PBEsol gives TiCo2Al in P4/mmm, no. 123 a lowest q = 0 optical phonon frequency ν_opt (minus sign if imaginary) of 195.4 cm-1.
r²SCAN predicts that magnesium sulphide in P3m1, no. 156 has a lowest q = 0 optical phonon frequency ν_opt (minus sign if imaginary) of 36.91 cm-1, an average high-frequency dielectric constant of 3.760, a n_∞ (orientational average) of 1.939 and a birefringence (n_e − n_o) of 0.005. Experiment gives MgS (Fm-3m) a refractive index of 2.268 (at 589 nm, 298 K). Experiment gives MgS (rock-salt, Fm-3m) an electronic permittivity of 5.11.
GFN1-xTB (tight binding) predicts that Pb5STe4 in I4/mmm, no. 139 has a lowest q = 0 optical phonon frequency ν_opt (minus sign if imaginary) of -182.2 cm-1.
PBEsol gives ThO2 in Fm-3m (+5.4% shear strain between [001] and [110]) a lowest q = 0 optical phonon frequency ν_opt (minus sign if imaginary) of 262.9 cm-1.
PET-OMat-S (machine-learned potential) predicts that Ge3Si in P63mc has a lowest q = 0 optical phonon frequency ν_opt (minus sign if imaginary) of 53.17 cm-1.
PBE+D3(BJ) predicts that 1T-hafnium diselenide (-1.5% biaxial strain parallel to (0001)) has a lowest q = 0 optical phonon frequency ν_opt (minus sign if imaginary) of 98.70 cm-1.
PBE gives PZT 50/50 in P4mm, no. 99 a lowest q = 0 optical phonon frequency ν_opt (minus sign if imaginary) of 46.06 cm-1, an average high-frequency dielectric constant of 6.168, a n_∞ (orientational average) of 2.484 and a birefringence (n_e − n_o) of -0.083. When PbZr0.5Ti0.5O3 (alloy, P4mm) is measured, the refractive index is 2.54 (film, ellipsometry at 633 nm). When PbZr0.5Ti0.5O3 (perovskite, P4mm) is measured, the electronic permittivity is 5.64 (film, spectroscopic ellipsometry).
MACE-MPA-0 (machine-learned potential) predicts that YGa3N4 in Cmmm (on the lattice of YSc3N4) has a lowest q = 0 optical phonon frequency ν_opt (minus sign if imaginary) of -214.2 cm-1.